Simulation summary

rhombohedral Al5Ga2N7 [R3m, rhombohedral], C_N (site 1 of 7), 14.3% C doping | MGGAC (remark: doubtful: the moment doesn't fit the electron count, so bands are partly filled on this k-mesh) | total spin moment ms of the cell: 0.804 μB | maximum atom-resolved spin moment: 0.409 μB
orthorhombic PtCoRuV [Pmmm, orthorhombic], neutral Ru_V, 32-site supercell | r²SCAN | density of states within about 0.4 eV of the Fermi energy: 0.878 states/eV per atom
TaMn2S6 [C2/m], sheet, 1 layer | r²SCAN+rVV10 | density of states within about 0.2 eV of the Fermi energy: 0.356 states/eV per atom | spin polarization near the Fermi level: -59.27 % | maximum atom-resolved spin moment: 2.821 μB
hexagonal Cu2Co(11-20) surface [P-6m2, hexagonal], 6.2 Å thick film | PET-OMat-S (machine-learned potential) | γ_surf: 1.87 J/m^2
monoclinic ordered Ta0.5Nb0.5As2 [P2/m, monoclinic] | PET-OMat-S (machine-learned potential) | ΔEf: -0.45 eV atom⁻¹
rhombohedral HfSc2Mg(10-10) surface [R-3m, rhombohedral], 5.5 Å thick film | r²SCAN+SOC (remark: doubtful: it includes the strain energy of another functional's geometry) | γ_surf: 1.36 J/m^2
tetragonal CuScOS [P4/nmm, tetragonal] | HISS (remark: doubtful: the cells may differ in a second way, such as a distortion that only some of them made, so their differences needn't come from the stated change) | calculated band gap Eg: 3.37 eV
tetragonal Zn3CuRh4 [I4/mmm, tetragonal], neutral V_Zn (site 2 of 2), 32-site supercell | GGA-PBEsol | density of states within about 0.4 eV of the Fermi energy: 1.183 states/eV per atom
In3GaAs4 [P3m1], (11-20) surface, 10.5 Å film | HISS+SOC | calculated band gap Eg: 1.65 eV [measured: bulk In3GaAs4 (alloy, F-43m): band gap 0.57 eV (13 K, photoluminescence)]
tetragonal PtRh2(100) surface [I4/mmm, tetragonal], 9.5 Å thick film | r²SCAN | electron work function: 4.81 eV
orthorhombic Zn5RhY6(010) surface [Cmmm, orthorhombic], 22.2 Å thick film | HSE | calculated band gap Eg: 0.00 eV
TiTaSn, (001) film, about 7 Å thick, with Sb for the outermost Sn | GGA-PBEsol | density of states within about 0.2 eV of the Fermi energy: 0.724 states/eV per atom
Sn4GeS4Se [Cm], Al substituting for Sn (site 1 of 4), 1 in 12 | PET-OMat-S (machine-learned potential) (remark: doubtful) | ΔE_sub: -0.39 eV
orthorhombic AlGaMn [Amm2, orthorhombic] | HSE | density of states within about 0.4 eV of the Fermi energy: 0.345 states/eV per atom | spin polarization near the Fermi level: -21.04 % | maximum atom-resolved spin moment: 3.774 μB
orthorhombic Al3Ga4P4As3 [Imm2, orthorhombic], neutral As_Al (site 1 of 3), 28-atom simulation cell, with respect to the elemental phases | DFT-LDA (remark: doubtful: it includes the strain energy of another functional's geometry) | formation enthalpy: 2.65 eV
L12 TaRh3 [Pm-3m], Sn substituting for Rh, 1 in 24 | HSE | density of states within about 0.4 eV of the Fermi energy: 0.365 states/eV per atom
monoclinic Cr3NaO8 [C2/m, monoclinic] | HISS | calculated largest eigenvalue gap in the neighborhood of the Fermi level: 3.897 eV | calculated E_gap (HOMO-LUMO): 3.897 eV | maximum atom-resolved spin moment: 2.569 μB
ScGaO3 [C2/c], (001) surface, 10.6 Å film | r²SCAN | calculated band gap Eg: 3.66 eV
rhombohedral Zn4Mg3S2Se5 [R3m, rhombohedral], Sb_S (next to 4 Zn), 1/6 substitution | DFT-LDA (remark: doubtful: it includes the strain energy of another functional's geometry) | ΔE_sub: 3.13 eV
orthorhombic CaAs2(010) surface [Pnma, orthorhombic], 7.6 Å thick film | DFT-LDA (remark: doubtful: it includes the strain energy of another functional's geometry) | γ_surf: 0.67 J/m^2
monoclinic In2Pt2Sr [P21/m, monoclinic] | r²SCAN | ΔEf: -0.81 eV atom⁻¹
trigonal PtLaSbO6 [P312, trigonal] | r²SCAN+rVV10 (remark: doubtful) | directional harmonic mean hole mass ⟨1/mh*⟩⁻¹: 2.153 m0
CsRbPdSe2 [Imm2], (010) surface, 7.6 Å film | GGA-PBEsol | CBM depth below vacuum: 2.70 eV
VCo3Si5 [I-4m2], Ni substituting for Co (next to 8 Si), 1 in 12 | r²SCAN | ΔE_sub: -0.34 eV